* tetragonal FeV₂B₂ (P4/mbm, no. 127): r²SCAN r2SCAN saturation magnetization μ_0M_s 0.00 T
* NiCd (Fd-3m): r²SCAN volume 15.2 Å³ per atom [experiment: volume = 15.39 Å³/atom (diffraction)]
* Sr2(CN2)F2 (P-3m1): r²SCAN magnetic moment per atom 0.00 μB/atom
* HgZn3Te4 (Pmn21), start: r²SCAN, carriers: electrons: G0W0@r²SCAN me* (G0W0, lightest direction) 0.09 mₑ, G₀W₀ conduction-band effective mass in the heavy-mass direction 0.12 mₑ, assured electron DOS mass mde from one-shot GW 0.10 mₑ, electron complexity factor (G0W0) 0.9, assured G₀W₀ conduction-band complexity factor 0.9
* tetragonal MnTl₂GeTe₄ (I4̄2m, no. 121): r²SCAN+rVV10 enthalpy of formation -0.34 eV per atom
* (213̄0) hexagonal Sc₃SiN₂ surface (P6₃/mmc, no. 194): r²SCAN work function φ 2.39 eV
* Ag2HgGeSe4 (P1): r²SCAN+rVV10 modulus of rigidity 13 GPa, Young modulus 36 GPa
* (010) orthorhombic Ni₃Pr₂Ge₅ surface (Ibam, no. 72), NM calculation: r²SCAN surface formation energy 1.05 J m⁻²
* monoclinic Co₃FeB₄ (Pm, no. 6): r²SCAN volume 7.7 Å³ per atom
* hexagonal Sn₄Ga₂Mn₆Zr (P6/mmm, no. 191): r²SCAN modulus of rigidity 57 GPa, Young modulus 139 GPa
* Y2V2O7 (P-1): r²SCAN+U modulus of rigidity 40 GPa, Young modulus 107 GPa
* tetragonal Be₂TeSe (I4̄2d, no. 122): the RPA on formation and cohesion (on r²SCAN's orbitals) RPA cohesive energy 3.52 eV per atom, RPA formation energy -0.78 eV per atom
* Y2W2O7 (C2/m): r²SCAN+U+rVV10 D_calc 8.05 g/cc, formation energy ΔEcp relative to the most competing phases 44 meV atom⁻¹
* (100) tetragonal BaLi₂SiTe₄ surface (I4̄2m, no. 121): r²SCAN surface formation energy 0.33 J m⁻²
* (100) monoclinic Bi₂Hg₄Rb₃ surface (C2/m, no. 12): r²SCAN+rVV10 work function φ 3.04 eV
* orthorhombic MnSmCsSe₃ (Cmcm, no. 63): HSE (remark: 4f levels left out) calculated bandgap energy 2.88 eV